DFT results

[rVV10] rock-salt TaC (space group Fm-3m): bulk modulus B = 314 GPa [expt.: bulk modulus = 283 GPa (rock salt, single crystal, from measured single-crystal elastic constants)]
[DFT (PBE)] Zr5Sn3 (space group P63/mcm): atomic volume = 22.9 Å³ per atom
[r2SCANh] Co2SiO4 (cobalt orthosilicate) (space group #62): unit-cell parameter a = 10.224 Å, b = 5.983 Å, length of lattice vector c = 4.774 Å [expt.: a = 10.302, b = 6.003, c = 4.782 Å (diffraction, on the paper's own axes)]
[G0W0@r2SCAN, plus r2SCAN's shift by spin-orbit coupling] B3 Ba5 F1 O9 (space group #62), on the r2SCAN structure: calculated min. direct gap = 6.62 eV [expt.: optical gap = 5.3 eV (orthorhombic, Sr5(BO3)3F type, single crystal, 300 K, optical absorption)]
[RPBE] ZrAu2 (space group I4/mmm): unit-cell parameter a = 3.624 Å, length of lattice vector c = 8.913 Å [expt.: a = 3.544, c = 8.732 Å (MoSi2 type)]
[r2SCAN-L] B2 nitinol (space group #221): magnetic moment = 0.00 μ_B/atom
[DFT (r2SCAN)] CsVO3 (cesium metavanadate) (space group #57): enthalpy of formation = -2.56 eV atom⁻¹
[r2SCAN+D3] spinel ZnGa2O4 (space group Fd-3m) (remark: the highest of several): longitudinal optical phonon frequency at the Γ point = 676 cm^-1
[r2SCAN+rVV10] chalcopyrite silver thiogallate: static dielectric constant = 8.9 [expt.: static permittivity = 8.41 (average over crystal directions)]
[SCAN] O21 Pb4 Se6 V2 (space group #43): calculated min. direct gap = 2.58 eV
[PBE0] monoclinic thallium gallium diselenide, on the r2SCAN+rVV10 structure: calculated min. direct gap = 2.54 eV
[hybrid DFT (HSE06)] demicheleite-(I) (bismuth sulfoiodide) (space group #62): calculated bandgap = 2.61 eV [expt.: band gap = 1.59 eV]